DFT results

PBEsol predicts that rhombohedral iron indium silicide (Fe₆InSi) (R3̄m, no. 166) has a mean atomic volume of 12 Å³ per atom. LDA gives tetragonal MgY₂ intermetallic (I4/mmm, no. 139) (+2.25% (100) biaxial strain) a mean atomic volume of 28 Å³ per atom. SOGGA predicts that Y3FeMg5 (P-62m) (remark: not the ground state) has a mean atomic volume of 24 Å³ per atom. MACE-MPA-0 (machine-learned potential) gives PbRu2S6 (P-31m) a mean atomic volume of 20 Å³ per atom. PET-OMat-S (machine-learned potential) predicts that CeFe2Mg3 (P6/mmm) has a mean atomic volume of 20 Å³ per atom. PBEsol predicts that hexagonal PdCo₃ intermetallic (P6̄m2, no. 187) has a mean atomic volume of 12 Å³ per atom. PET-MAD-S 1.6 (machine-learned potential) gives hexagonal SnTa₄C₂Se (P6̄m2, no. 187) a mean atomic volume of 15 Å³ per atom. PBEsol gives Ru2Ni3Al3Si2 (Amm2) (+3% biaxial strain in the (001) plane) a mean atomic volume of 12 Å³ per atom. Experimentally, C6Al2Cl10N2S4 (P-1) at ambient pressure has a volume of 22.63 Å³/atom (293 K, diffraction). HSE06+D3(BJ) predicts that triclinic C₆Al₂Cl₁₀N₂S₄ (P1̄, no. 2) (pressurized to 1.5 GPa) has a mean atomic volume of 20 Å³ per atom. PBEsol predicts that monoclinic Ti₂IrAl₅ intermetallic (C2/m, no. 12) has a mean atomic volume of 15 Å³ per atom. SevenNet-0 (machine-learned potential) gives rhombohedral potassium scandium bismuth oxide (KScBi₂O₆) (R3, no. 146) a mean atomic volume of 15 Å³ per atom. PET-MAD-S 1.6 (machine-learned potential) predicts that monoclinic Cu₄In₃Bi intermetallic (Cm, no. 8) has a mean atomic volume of 19 Å³ per atom. r2SCAN predicts that monoclinic Sn₂Ta₂S₆TeSe (Cm, no. 8) has a mean atomic volume of 26 Å³ per atom. rVV10 gives monoclinic C₁₃H₁₀N₄Te₅ (C2, no. 5) (+0.75% (010) biaxial strain) a mean atomic volume of 15 Å³ per atom. SevenNet-0 (machine-learned potential) gives orthorhombic cadmium tin phosphide (CdSnP₂) (Pmn2₁, no. 31) a mean atomic volume of 27 Å³ per atom. rVV10 gives monoclinic C₁₀H₂₄P₂O₄ (C2/m, no. 12) (uniaxial strain ∥ [001]: -1%) a mean atomic volume of 9 Å³ per atom. optPBE-vdW gives monoclinic SnCdAsSb (Cc, no. 9) (uniaxial strain ∥ [001]: -1%) a mean atomic volume of 33 Å³ per atom. HSE06+D3 gives trigonal ordered GaTe₀.₅Se₀.₅ (P3̄m1, no. 164) a mean atomic volume of 28 Å³ per atom. PET-OMat-S (machine-learned potential) predicts that tetragonal NbRuMo₆ intermetallic (P4/mmm, no. 123) has a mean atomic volume of 16 Å³ per atom. PBEsol gives orthorhombic CdLi₂GeSe₂Te₂ (Fmm2, no. 42) a mean atomic volume of 27 Å³ per atom. r2SCAN predicts that rhombohedral lithium lanthanum iron oxide (LiLa₂FeO₆) (R3̄, no. 148) (uniaxial strain ∥ [0001]: +1.5%) (remark: not the ground state) has a mean atomic volume of 11 Å³ per atom. PBEsol gives HgZn4S2Te3 (Cm) (-1.5% biaxial strain in the (001) plane) a mean atomic volume of 25 Å³ per atom. r2SCAN predicts that rhombohedral Ca₃Ni₈Sn intermetallic (R3m, no. 160) (pressurized to 5 GPa) has a mean atomic volume of 14 Å³ per atom. r²SCAN+D3(BJ)-ATM+SOC predicts that rhombohedral yttrium palladium copper silicide (YPd₄Cu₂Si) (R3̄m, no. 166) (+1.5% (0001) biaxial strain) has a mean atomic volume of 15 Å³ per atom.